We ran mBJ on NaLi3H4 [Pmmm] (+0.75% biaxial strain in the (100) plane) and found that its calculated band gap is 5.59 eV.

When WTa4C5 [C2/m, monoclinic] is calculated with GGA-PBEsol, the density of states within about 0.2 eV of the Fermi level is 0.324 states/eV per atom.

When PbGeSSe [Pmc21] (-1% biaxial strain in the (010) plane) is calculated with HSE06@PBE, the calculated smallest direct gap is 1.390 eV.

We ran SevenNet-0 (machine-learned potential) on AlGa2InO6 [R3, rhombohedral] (uniaxial strain ε = +1% along [0001]) and found that its volume is 10.5 Å³ per atom.

When PbSnSi6 [R3m, rhombohedral] is calculated with LAK (remark: doubtful: it includes the strain energy of another functional's geometry), the energy of formation is 0.26 eV per atom.

When SnSi3S8 [C2, monoclinic] is calculated with revPBE+D3(BJ) (remark: doubtful: it relaxed to a cell whose proportions differ from the given one's by over 8%), the volume is 21.7 Å³ per atom.

We ran MACE-MPA-0+D3(BJ) (machine-learned potential) on Al2Ga2PSb3 [Pm, monoclinic] ((001) biaxial strain, ε = +1.5%) and found that its volume is 27.0 Å³ per atom.

When a freestanding sheet of gallium telluride (GaTe) (ε_biax = +1% in plane) is calculated with DFT-LDA, the hole mass (harmonic mean over directions) is 1.674 m_e.

We ran r²SCAN on Ba2CrMnO6 [Fm-3m] and found that its largest spin moment on one atom is 2.690 μB.

When Ti3Se4Te2 [P-3m1, trigonal] is calculated with rev-vdW-DF2, the density is 5.630 g/cm³, the mean distance to the nearest neighbour is 2.600 Å, the lattice constant a is 3.581 Å, the lattice constant c is 18.98 Å and the mean distance from the Ti site to its 6 nearest neighbours is 2.628 Å.

When stishovite (silica) [P42/mnm, tetragonal] (at p = 8 GPa) is calculated with GW (G0W0 from PBE), the calculated smallest direct gap is 8.262 eV. Experiment gives SiO2 (P42/mnm) at ambient pressure an optical gap of 8.75 eV (single crystal, 290 K, optical absorption threshold).

When a freestanding sheet of Mo2S3Se is calculated with GGA-PBEsol, the mean electron mass is 0.52 electron masses.

We ran GFN1-xTB (tight binding) on Ti3HfO8 [C222, orthorhombic] ((010) biaxial strain, ε = +3%) and found that its volume is 10.9 Å³ per atom.

We ran GGA-PBE on niobium(V) oxide (Nb2O5) [Pmmn, orthorhombic] (under biaxial strain of +2.25% in the (010) plane, other dimensions fixed) and found that its mean electron mass is 0.76 electron masses. In the lab, Nb2O5 (α) shows an electron mass of 4 m_e (oxygen-deficient, n-type, Seebeck effect).

We ran MACE-MPA-0 (machine-learned potential) on MnCoAs2 [Pmn21, orthorhombic] and found that its volume is 14.3 Å³ per atom.

When Mg2TeSe [P-6m2] is calculated with PET-OMat-S (machine-learned potential), the lowest optical phonon at the zone centre (negative if imaginary) is 101.2 cm⁻¹.

We ran Tersoff (force field) on 4H-germanium [P63/mmc, hexagonal] (applied [1-100]–[0001] shear of +2.25%) and found that its lowest optical phonon at the zone centre (negative if imaginary) is 74.77 cm⁻¹.

We ran vdW-DF-cx on Zn2Au [I4/mmm, tetragonal] and found that its lowest optical phonon at the zone centre (negative if imaginary) is 142.2 cm⁻¹.

When CrNb4ZrN6 [P3m1, trigonal] is calculated with GGA-PBEsol, the volume is 10.3 Å³ per atom.

When PtPdNi2Ge4 [Pm] is calculated with GGA-PBEsol, the energy of formation is -0.44 eV per atom.

We ran GGA-PBE on ZnMgO2 [P3m1, trigonal] (applied [1-100]–[11-20] shear of +1.5%) and found that its calculated band gap is 1.71 eV. As measured, ZnMgO2 (alloy, P63mc) has a band gap of 4.5 eV (film).

When CdSb4Te7 [P-3m1, trigonal] is calculated with DFT-LDA, the calculated band gap is 0.00 eV.

When cadmium metaarsenate (CdAs2O6) [P-31m, trigonal] is calculated with WC (remark: doubtful), the hole mass (harmonic mean over directions) is 2.619 m_e.

When BiLi6KO6 [R-3m, rhombohedral] (uniaxial strain ε = +1.5% along [1-100]) is calculated with GGA-PBE, the calculated smallest direct gap is 1.514 eV.